Calculated properties

Formula  Symmetry  System  Theory  Remark  V/N [Å³/atom]  experimental value
Ce2N2Te  P-3m1  -  PET-OMat-S (machine-learned potential)  -  20.5  -
In2AlSb3  P3m1  -  HSE12  -  32.9  -
In2AsN  P4/mmm  pressurized to 8 GPa  AM05  -  17.0  -
Sn2LaKO6  Imm2  -  GGA-PBEsol  -  13.3  -
HgLi2SiS3Te  Cm  -  rev-vdW-DF2  -  23.0  -
B1 gallium nitride  -  -  r²SCAN  -  9.4  GaN (P63mc): volume 11.52 Å³/atom (diffraction)
B2NP  Pmn21  -1.5% uniaxial strain along [010]  GFN1-xTB (tight binding)  -  8.7  -
orthorhombic ZnGeN2  Pna21  +1.5% biaxial strain in the (001) plane  SOGGA11  -  11.6  unstrained ZnGeN2 (Pna21): volume 11.40 Å³/atom (diffraction)
CaLu2S3  P-3m1  -  r²SCAN  -  20.3  -
BSCl  P21/m  -  HSE06+D3  -  19.9  -
Ir6RuV  P4/mmm  -  HSE  -  13.7  -
cubic perovskite strontium metasilicate  -  pressurized to 15 GPa  SG4  -  9.2  SrSiO3 (C2/c) at ambient pressure: volume 14.92 Å³/atom (293 K, diffraction)
AuPS2  Pm  -  r²SCAN+D3(BJ)  -  21.9  -
GaMn2Si  Immm  -  HSE  doubtful  15.3  -
Al2GaInN4  R3m  -2.4% (0001) biaxial strain  rSCAN  -  11.4  -
MoTa4  R-3m  -  optB86b-vdW  -  17.4  -
RhIrBaB2  I-4m2  -  r²SCAN  -  17.6  -
ZnMgSe2  R-3m  -2% (0001) biaxial strain  PET-MAD-S 1.6 (machine-learned potential)  -  19.2  -
Mo2Ti2S5Se3  P3m1  -  HSE06+D3(BJ)  -  18.2  -
VTaNbC3  P-3m1  -  HSE  -  10.3  -
Sn2Ru  I4/mcm  +1% (110) biaxial strain  BEEF-vdW  -  20.6  unstrained Sn2Ru (I4/mcm): volume 19.37 Å³/atom (diffraction)
NiRuHfSc  F-43m  -  HSE  -  16.2  -
CaAuZn2  R3m  -  HSE  -  22.0  -
Zr2As  I4/mmm  -  PET-OMAD-S (machine-learned potential)  -  19.2  -